ZrPd2Au [I4/mmm] was studied in DFT (r2SCAN), where its volume equals 17 Å3/atom.
A Ca-on-Ba substitution in BaYMnS4 [No. 11] (substitution level 1/4) was studied in HSE03, where its M_tot per cell equals 16 Bohr magnetons and its maximum site-projected spin moment equals 3.690 Bohr magnetons.
A neutral Sb monovacancy in In3AlP2Sb2 [No. 42] (vs. pure elements, 32 atoms/cell) was studied in DFT (PBEsol), where its energy of formation equals 1.9 eV.
Within hybrid DFT (HSE06), Au4Zn [R-3m] is found to have a DOS near E_F (about ±0.2 eV) of 0.210 states/eV per atom.
Within DFT (r2SCAN), a Zn-on-Al substitution (12-fold site) in Pd5Al6 [No. 12] (substitution level 1/30) is found to have a ΔE_sub of 0.5 eV.
A (100) film of NiAgZn4 (~13 Å slab cut parallel to {001} of the tetragonal parent structure, with Cd occupying the outermost Zn sites) was studied in hybrid DFT (HSE06), where its theoretical band gap equals 0.0 eV.
P substituting for S in AgSO4 [P-1] (1 in 6) was studied in PET-OMAD-S (machine-learned potential), where its ΔE_sub equals -1.7 eV.
A Fe-on-Cu substitution in Ba2RhCu2 [No. 166] (substitution level 1/14) was studied in DFT (r2SCAN) (remark: doubtful: the cells may be in different spin or electronic states, so their differences needn't come from the stated change), where its ΔE_sub equals 0.1 eV.
Within hybrid DFT (HSE06), an As-on-Se substitution in CdZn3S3Se [No. 25] (substitution level 1/4) (remark: doubtful) is found to have a M_tot per cell of 0.000 Bohr magnetons and a maximum site-projected spin moment of 0.000 Bohr magnetons.
Within MS-B86bl, a neutral Zn monovacancy (site 2 of 3) in Au4Zn3In [No. 123] (cell size N_atoms = 32) is found to have a DOS near E_F (about ±0.4 eV) of 0.272 states/eV per atom.
A neutral As self-interstitial in HfAsO4F [No. 12] (vs. pure elements, 28 atoms/cell) was studied in hybrid DFT (HSE06) (remark: doubtful), where its energy of formation equals 2.8 eV.
Within DFT (r2SCAN), a (110)-oriented Hf2RhAu3 surface [No. 99] (4.9 Å thick film) (remark: doubtful) is found to have a DOS near E_F (about ±0.2 eV) of 0.610 states/eV per atom.
Ag substituting for Cd in Cd2OSe [I-42d] (1 in 16) was studied in hybrid DFT (HSE06) (remark: doubtful: the step to a band edge, which was taken from another method's bands, may not hold here), where its theoretical largest spacing between adjacent energy levels near the Fermi level equals 0.755 eV and its theoretical ε(lowest unoccupied) − ε(highest occupied) equals 0.755 eV.
Within r²SCAN+SOC, a Li-on-Au substitution in Ni2AuSn4 [No. 166] (substitution level 1/4) is found to have a DOS near E_F (about ±0.4 eV) of 0.352 states/eV per atom.
Au6CuAl2 [No. 69] was studied in DFT (r2SCAN), where its ΔE_f equals -0.2 eV per atom.
a (001)-oriented Sc2GeTe4 surface [No. 2] (19.2 Å thick film) was studied in r²SCAN+SOC, where its E_vac − E_VBM equals 5.0 eV.
Within DFT (PBEsol), a (10-10) film of ScZr8 (thickness ≈ 7 Å, indexed as {11-20} in the underlying hexagonal cell, Hf substituted for the outermost Zr) is found to have a DOS near E_F (about ±0.2 eV) of 1.802 states/eV per atom.
a (10-10)-oriented Ti3Ir2NiGa3 surface [No. 189] (6.1 Å thick film) was studied in r²SCAN+rVV10, where its DOS near E_F (about ±0.2 eV) equals 1.004 states/eV per atom.
A neutral Tl monovacancy (9-fold site) in Tl3FeCl5 [No. 69] (cell size N_atoms = 36) was studied in hybrid DFT (HSE06) (remark: doubtful), where its theoretical largest spacing between adjacent energy levels near the Fermi level equals 2.187 eV.
Within DFT (PBEsol), a (100)-oriented Mg2ScCu surface [No. 139] (4.5 Å thick film) is found to have a surface energy of 1.1 J/m^2.
a (001)-oriented SrMg2Rh surface [No. 63] (4.0 Å thick film) was studied in PET-OMAD-S (machine-learned potential), where its surface energy equals 0.8 J/m^2.
An In-on-Zn substitution in La2Zn2AsSbO2 [No. 99] (substitution level 1/8) was studied in DFT (r2SCAN), where its a-axis lattice constant equals 4.212 Å, its unit cell dimension c equals 9.280 Å, its average distance from the dopant site to its 8 nearest neighbors equals 2.913 Å and its lattice volume change on a per-atom basis equals 1.682 %.
A Cd-on-Cr substitution (4-fold site) in Cr23C6 [No. 225] (substitution level 1/23) was studied in HSE12s, where its DOS near E_F (about ±0.4 eV) equals 0.544 states/eV per atom.
Cu substituting for Zn (site 2 of 2) in MgZn3Te4 [Amm2] (1 in 12) was studied in hybrid DFT (HSE06), where its theoretical largest spacing between adjacent energy levels near the Fermi level equals 2.047 eV and its theoretical ε(lowest unoccupied) − ε(highest occupied) equals 0.000 eV. When undoped MgZn3Te4 (alloy, F-43m) is measured, the band gap is 2.4 eV (UV-vis-NIR transmittance).